Task: estimate the SevenNet-l3i5 (machine-learned potential) result for monoclinic Ni2AgCuSn4 in P2/m.
Answer: G_Hill 21.55 GPa and VRH Young's modulus 59.08 GPa

Q: What does PBE0@PBE give for rhombohedral WSSe in R3m (-0.75% biaxial strain in the (0001) plane)?
A: The calculated band-gap energy is 1.9 eV.
Experiment gives WSSe (R3m) an optical gap of 1.84 eV (film, 1 layer, photoluminescence band centre).